Computed values

Task: estimate the DFT-PBEsol result for Ga3B4As7 (R3m).
Answer: lowest Γ-point phonon frequency excluding acoustic modes (imaginary reported as negative) 41.84 cm^-1, lattice thermal conductivity at room temperature, averaged over x, y and z 31.68 W m⁻¹ K⁻¹, 300 K lattice thermal conductivity (LTC) transverse to the c axis 39.36 W m⁻¹ K⁻¹, lattice thermal conductivity parallel to c (300 K) 16.31 W m⁻¹ K⁻¹ and mean phonon thermal conductivity κ$_{ph}$ at room temperature, excluding phonon-isotope scattering 32.55 W m⁻¹ K⁻¹

In experiments on unstrained CsCuC2 (P42/mmc), a = 4.941 Å (X-ray powder diffraction).
Q: What does DFT-r2SCAN give for CsCuC$_2$ (P4$_2$/mmc, no. 131) (+1.5% axial strain in the [110] direction)?
A: The a is 4.908 Å, the unit-cell parameter c is 9.301 Å, the mass density is 3.270 g/cm3, the average nearest-neighbor distance is 1.938 Å, the distance from cesium to the closest atom in its first coordination shell is 3.426 Å and the distance from cesium to the furthest atom in its first coordination sphere is 3.449 Å.

Task: estimate the DFT-r2SCAN result for ScAuGaAl$_4$ (P4/mmm, no. 123).
Answer: mass density 5.627 g/cm3, average nearest-neighbor distance 2.675 Å, a 4.238 Å, unit-cell parameter c 6.893 Å and mean distance between the gold site and the 8 closest atoms 2.592 Å

Q: What does DFT-PBEsol give for Zn$_2$Sn$_2$As$_3$Sb (C2, no. 5)?
A: The a is 13.33 Å, the b is 5.948 Å, the unit-cell parameter c is 5.952 Å, the mass density is 5.614 g/cm3, the average nearest-neighbor distance is 2.514 Å and the conventional unit cell angle β is 116.4 °.